First-principles data

When Bi2Lu3La3O6 (No. 8) is calculated with DFT-HSE06, the theoretical bandgap is 0.71 eV.
When AgLi2NaI4 (No. 121) (-3% strain applied along the [110] axis) is calculated with r2SCAN+D4, the theoretical bandgap is 3.65 eV.
When ordered GeS0.75Se0.25Te (No. 156) is calculated with HSEsol+SOC, the theoretical bandgap is 0.00 eV.
When TiBaO3 (No. 38) (shear strain of +4.5% between the [010] and [001] directions) is calculated with DFT-HSE06 (remark: doubtful: the cell may not be fully relaxed), the theoretical bandgap is 3.35 eV. Experiment gives unstrained TiBaO3 (P4mm) a band gap of 3.2 eV.
When HfInSb (No. 129) is calculated with DFT-r2SCAN, the theoretical bandgap is 0.00 eV.
We ran DFT-HSE06 on Ir2Sc3Hf (No. 42) and found that its theoretical bandgap is 0.00 eV.
When ilmenite CdSnO3 (R-3) is calculated with vdW-DF2, the theoretical bandgap is 0.61 eV. Experimentally, it has a band gap of 3.07 eV (ilmenite).
When MgTe (P-3m1) is calculated with GW (G0W0 from PBE), the theoretical bandgap is 3.16 eV. Measurements on MgTe (phase not stated) find a band gap of 3.5 eV (approximate).
When HfMnN2 (No. 156) (lattice fixed to that of ZnHfN2) is calculated with DFT-HSE06 (remark: doubtful), the theoretical bandgap is 0.90 eV.
When TaYN2 (No. 194) is calculated with DFT-HSE06, the theoretical bandgap is 0.00 eV.
We ran MS1 on Al5Ru (No. 189) and found that its theoretical bandgap is 0.00 eV.
When Ga2B2P3Sb (R3m) (on the lattice of Al2B2P3Sb) is calculated with DFT-HSE06, the theoretical bandgap is 1.26 eV.
When LaO (No. 70) is calculated with HSE03, the theoretical bandgap is 0.00 eV. Experimentally, LaO (NaCl type, Fm-3m) has a band gap of 0 eV (metallic, no gap).
When In2Pd (No. 166) is calculated with DFT-HSE06, the theoretical bandgap is 0.00 eV.
When NbCsNa2O4 (No. 121) is calculated with DFT-HSE06, the theoretical bandgap is 5.43 eV.
We ran DFT-r2SCAN on gamma-TiCu (P4/nmm) (-1.5% biaxial strain in the (110) plane) and found that its theoretical bandgap is 0.00 eV.
We ran DFT-PBEsol on Ta7Ni (No. 123) (lattice fixed to that of TiTa7) and found that its theoretical bandgap is 0.00 eV.
We ran DFT-r2SCAN on Y2SiS (No. 141) and found that its theoretical bandgap is 0.00 eV.
We ran DFT-HSE06 on β-MnB and found that its theoretical bandgap is 0.00 eV. Measurements on it find a band gap of 0 eV (a metal, no gap).
We ran PBEsol+DMFT on Mn2TaHf (No. 123) and found that its theoretical bandgap is 0.00 eV.
When ordered In0.25Ga0.25Al0.5Sb (No. 38) is calculated with DFT-HSE06, the theoretical bandgap is 0.80 eV.
We ran r2SCAN+D3(BJ) on SiP (No. 166) and found that its theoretical bandgap is 0.66 eV. When SiP (Cmc21) is measured, the band gap is 1.71 eV.
When HgLi2SiSe4 (No. 82) is calculated with r2SCAN50, the theoretical bandgap is 5.48 eV.
We ran DFT-HSE06 on Sr2IrGe (R3m) (on the lattice of Sr2NiGe) and found that its theoretical bandgap is 0.00 eV.